Calculations on Au$_{2}$MnSe$_{4}$Si (space group I-42m) with GGA-PBEsol yield a density of states within about 0.2 eV of the Fermi energy of 0.069 states/eV per atom, a spin polarization near the Fermi level of 56.94 % and a maximum site-projected spin moment of 4.062 μB. Calculations on ordered Cd$_{0.6}$Zn$_{0.4}$Se (space group Imm2) with SevenNet-0+D3(BJ) (machine-learned potential) yield a K$_{0}$ of 55 GPa. Calculations on CuS$_{2}$C$_{2}$O$_{6}$H$_{6}$ (space group P-1) with mBEEF yield a magnetization M of 0.06 Bohr magnetons per atom. With r²SCAN+D3(BJ), we obtain for Na$_{2}$O$_{4}$U (space group Cmmm) a volume per atom of 15.7 A^3/atom. As measured, Na2O4U (Pccn) has a volume of 14.49 Å³/atom (diffraction).